Computed values

At the GGA-PBEsol level, CoAgAl2 (space group P4/mmm) (-3.6% biaxial strain in the (001) plane) shows a volume of 13.4 Å3/atom.
At the GFN1-xTB (tight binding) level, In<sub>4</sub>PAs<sub>2</sub>Sb (space group Amm2) shows a volume of 28.8 Å3/atom.
At the PET-MAD-S 1.6 (machine-learned potential) level, Ba2BiNbO6 (space group P4/mmm) (at 3 GPa) shows a volume of 15.3 Å3/atom.
At the MACE-MPA-0 (machine-learned potential) level, rock salt barium selenide (space group Fm-3m) shows a volume of 37.1 Å3/atom. Measurements on BaSe (Fm-3m) find a volume of 35.94 Å³/atom (diffraction).
According to LAK, tantalum pentoxide (Ta<sub>2</sub>O<sub>5</sub>) (space group Pmmn) has a volume of 14.1 Å3/atom. When Ta2O5 (Pmmm) is measured, the volume is 12.73 Å³/atom (diffraction).
According to LDA, HCl (space group I4mm) (at 3 GPa) has a volume of 13.7 Å3/atom. Measurements on HCl (Cmc21) at ambient pressure find a volume of 19.77 Å³/atom (diffraction).
According to r²SCAN, B2 ZrRu (space group Pm-3m) has a volume of 17.3 Å3/atom. As measured, it has a volume of 17.21 Å³/atom (diffraction).
According to GGA-PBEsol, TiWN (space group Cm) (-0.75% biaxial strain in the (001) plane) has a volume of 11.8 Å3/atom.